Simulation summary

formula  space group  system  functional  result  experiment
orthorhombic Pd₂AuGa  No. 69  -  r2SCAN  reflectance (450 nm) 57 %; reflectance (550 nm) 61 %; reflectance (633 nm) 63 %; reflectance (650 nm) 63 %  -
rhombohedral Eu₂AsI  No. 166  -  r2SCAN+rVV10  field gradient Vzz (Eu) 5.06 ×10²¹ V/m²; field gradient's asymmetry (Eu) 0.00; quadrupole coupling size (Eu) 111 MHz; highest NQR line (Eu) 33.2 MHz; field gradient Vzz (As) 2.80 ×10²¹ V/m²; field gradient's asymmetry (As) 0.00  -
Ag2Nb4O11  R3c  -  r2SCAN  volume 12.2 Å³ per atom  Ag2Nb4O11 (Cc): volume 12.12 Å³/atom (diffraction)
monoclinic Y₃Ni₄Zn₂  No. 12  -  r2SCAN  reflectance (450 nm) 55 %; reflectance (550 nm) 56 %; reflectance (633 nm) 57 %; reflectance (650 nm) 57 %  -
Sc3NpS6  P21/m  -  r2SCAN  sizes of spin moments (with spin-orbit coupling, Np) 3.48 μB; net spin moment (with spin-orbit coupling) 3.87 μB per formula unit  -
Rb2NaNpS4  P2/m  -  HSE06  calculated least direct gap 1.69 eV  -
CsBaCuBr4  P21/m  -  r2SCAN+rVV10  distance to the next valence band 0.00 eV  -
tetragonal CuSnOS  No. 129  -  r2SCAN+rVV10  volume 19.7 Å³ per atom  -
hexagonal Fr₂OsO₃  No. 194  Mössbauer signal from 189Os nuclei  r2SCAN+rVV10  isomer shift against a source of ¹⁸⁹Ir (Os) -2.60 mm/s  -
triclinic KNi(SeO₄)₂  No. 2  -  r2SCAN+U  volume 14.2 Å³ per atom  -
monoclinic HfSnF₆  No. 13  -  r2SCAN+rVV10 shifted to the HSE06 gap  refractive index at long wavelengths 1.74; electronic permittivity 3.01; refractive index at 589 nm 1.76; birefringence at long wavelengths 0.057; birefringence at 589 nm 0.068; Abbe number 37  -
trigonal CsNaPtCl₆  No. 149  -  r2SCAN+rVV10  electron mass (in the ab plane) 8.2 m_e; electron mass (along c) 7.0 m_e  -